Calculated properties

Calculations on CaN6 (Fddd) with HSE06 hybrid DFT yield a density of 2.190 g/cm³, a mean distance to the nearest neighbour of 1.362 Å, a lattice constant a of 5.922 Å, a lattice constant b of 11.09 Å, a lattice constant c of 11.47 Å and a mean distance from the Ca site to its 8 nearest neighbours of 2.586 Å. In the lab, it shows a density of 2.2 g/cm³ and a = 5.954, b = 11.036, c = 11.331 Å (single crystal, single-crystal X-ray diffraction, on the paper's own axes).
Calculations on NbMo2Cu (Ama2) with DFT (PBEsol) yield a density of 9.703 g/cm³, a mean distance to the nearest neighbour of 2.525 Å, a lattice constant a of 4.923 Å, a lattice constant b of 6.956 Å, a lattice constant c of 6.964 Å and a mean distance from the Cu site to its 12 nearest neighbours of 2.751 Å.
Calculations on MoSi5Ge6 (P3m1) with r2SCAN meta-GGA yield a density of 4.322 g/cm³, a mean distance to the nearest neighbour of 2.401 Å, a lattice constant a of 3.882 Å, a lattice constant c of 19.79 Å and a mean distance from the Ge site to its 4 nearest neighbours of 2.411 Å.
Calculations on L21 VCo2Al with r2SCAN meta-GGA yield a density of 6.950 g/cm³, a mean distance to the nearest neighbour of 2.477 Å and a mean distance from V to its 8 nearest neighbours of 2.477 Å.
With r2SCAN meta-GGA, we obtain for ordered Hf0.5Zr0.5N (Pmma, orthorhombic) a density of 10.44 g/cm³, a mean distance to the nearest neighbour of 2.280 Å, a lattice constant a of 5.458 Å, a lattice constant b of 3.164 Å, a lattice constant c of 5.482 Å and a mean distance from the Zr site to its 6 nearest neighbours of 2.280 Å.
Calculations on In4Se3 (R-3m) with r2SCAN meta-GGA yield a density of 6.287 g/cm³, a mean distance to the nearest neighbour of 2.886 Å, a lattice constant a of 4.117 Å, a lattice constant c of 37.58 Å and a mean distance from the Se site to its 6 nearest neighbours of 2.947 Å.
Calculations on silver antimonate (C2/m, monoclinic) with r2SCAN meta-GGA yield a density of 6.520 g/cm³, a mean distance to the nearest neighbour of 2.064 Å, a lattice constant a of 5.392 Å, a lattice constant b of 9.200 Å, a lattice constant c of 6.249 Å and a β of the conventional cell of 114.2 °.
Calculations on Mg2Zn2S3Te (R3m, rhombohedral) with r2SCAN meta-GGA yield a density of 3.575 g/cm³, a mean distance to the nearest neighbour of 2.415 Å, a lattice constant a of 4.022 Å, a lattice constant c of 40.10 Å and a mean distance from the Mg site to its 4 nearest neighbours of 2.573 Å.
With r2SCAN meta-GGA, we obtain for Co2CuAl3 (Cmmm) a density of 6.162 g/cm³, a mean distance to the nearest neighbour of 2.455 Å, a lattice constant a of 4.076 Å, a lattice constant b of 12.26 Å, a lattice constant c of 2.829 Å and a mean distance from the Co site to its 14 nearest neighbours of 2.642 Å.
With r2SCAN meta-GGA, we obtain for CsRbH4As2 (Pm) a density of 2.897 g/cm³, a mean distance to the nearest neighbour of 1.918 Å, a lattice constant a of 5.901 Å, a lattice constant b of 4.748 Å, a lattice constant c of 7.616 Å and a β of the conventional cell of 90.14 °.
With r2SCAN meta-GGA, we obtain for CrPd2 (Fmmm, orthorhombic) a density of 10.08 g/cm³, a mean distance to the nearest neighbour of 2.680 Å, a lattice constant a of 3.903 Å, a lattice constant b of 3.916 Å, a lattice constant c of 11.41 Å and a mean distance from the Pd site to its 12 nearest neighbours of 2.756 Å.
Calculations on Mo2AlRh (Cmmm, orthorhombic) with r2SCAN meta-GGA yield a density of 9.050 g/cm³, a mean distance to the nearest neighbour of 2.541 Å, a lattice constant a of 5.081 Å, a lattice constant b of 8.558 Å, a lattice constant c of 2.716 Å and a mean distance from the Al site to its 12 nearest neighbours of 2.766 Å.
With r2SCAN meta-GGA, we obtain for WRuCo2 (I-4m2, tetragonal) a density of 13.20 g/cm³, a mean distance to the nearest neighbour of 2.609 Å, a lattice constant a of 3.690 Å, a lattice constant c of 7.440 Å and a mean distance from the Co site to its 12 nearest neighbours of 2.616 Å.
With r2SCAN meta-GGA, we obtain for Ta4N3 (I4/mmm, tetragonal) a density of 15.45 g/cm³, a mean distance to the nearest neighbour of 2.166 Å, a lattice constant a of 4.380 Å, a lattice constant c of 8.578 Å and a mean distance from the Ta site to its first shell of neighbours of 2.195 Å.
With r2SCAN meta-GGA, we obtain for CsRbHgGeSe4 (I222, orthorhombic) a density of 5.273 g/cm³, a mean distance to the nearest neighbour of 2.714 Å, a lattice constant a of 7.057 Å, a lattice constant b of 8.414 Å, a lattice constant c of 8.565 Å and a mean distance from Rb to its 14 nearest neighbours of 3.816 Å.
With r2SCAN meta-GGA, we obtain for HfAg (P2_1/m, monoclinic) a density of 12.06 g/cm³, a mean distance to the nearest neighbour of 2.826 Å, a lattice constant a of 3.169 Å, a lattice constant b of 4.404 Å, a lattice constant c of 5.866 Å and a β of the conventional cell of 105.7 °.